Compound; Space group; System; measured; Method; Remark; Result
tetragonal Ag3In4; I4/mmm; +0.75% uniaxial strain along [001]; -; r2SCAN meta-GGA; -; "lattice constant a 3.345 Å; lattice constant c 27.51 Å; density 8.447 g/cm³; mean distance to the nearest neighbour 3.009 Å; shortest distance from In to its first shell of neighbours 2.964 Å; longest distance from In to its first shell of neighbours 3.374 Å"
tetragonal Ba2SrTi3O9; P4mm; +0.8% biaxial strain in the (001) plane; -; DFT-LDA; -; volume 12.1 Å³ per atom
monoclinic HgZn7SeTe7; Pm; -1% uniaxial strain along [001]; -; r2SCAN meta-GGA; -; "longest distance from Te to its first shell of neighbours 2.779 Å; mean transverse strain 0.231 %"
rhombohedral InGa3P4; R3m; -3% biaxial strain in the (0001) plane; -; DFT (PBEsol); doubtful; static dielectric constant 12.9
rhombohedral BiRuO3; R3c; -; -; DFT (PBE); without LO-TO splitting; highest zone-center phonon frequency 524 cm⁻¹
trigonal CuAlTe2; P3m1; +1% biaxial strain in the (0001) plane; unstrained CuAlTe2 (I-42d): band gap 2.06 eV; DFT (PBE); -; calculated band gap 0.00 eV
trigonal KErH2; P-3m1; -; -; DFT (PBEsol); without LO-TO splitting; highest zone-center phonon frequency 933 cm⁻¹
Zr2TaMoC4; C2/m; +1.5% biaxial strain in the (100) plane; -; DFT (PBE); -; volume 12.0 Å³ per atom
orthorhombic SiGe; Pmma; -3% biaxial strain in the (010) plane, other dimensions held; -; AM05; -; lowest optical phonon at the zone centre (negative if imaginary) 82.51 cm⁻¹
monoclinic Ti2Mo3Ni; Cm; -; -; DFT (PBEsol); -; density of states within about 0.2 eV of the Fermi level 1.161 states/eV per atom
PbHgSeTe; P4/mmm; at 6 GPa; -; DFT (PBEsol); -; volume 25.7 Å³ per atom
Sc3AlO6; R3; -; -; DFT (PBEsol); -; mean electron effective mass 2.35 electron masses
cubic Al; Im-3m; -; -; EAM (force field); -; energy relative to the P63/mmc structure 89.33 meV/atom
tetragonal Tl2InGaSe4; I-42m; -; -; mBJ; -; calculated smallest direct gap 1.064 eV
trigonal WVS2Te2; P3m1; -; -; PBE+D3(BJ); -; net magnetic moment 0.13 μB per atom
La3Ti2N3O4; I-4m2; -1.5% biaxial strain in the (001) plane; -; DFT (PBE); -; calculated smallest direct gap 1.105 eV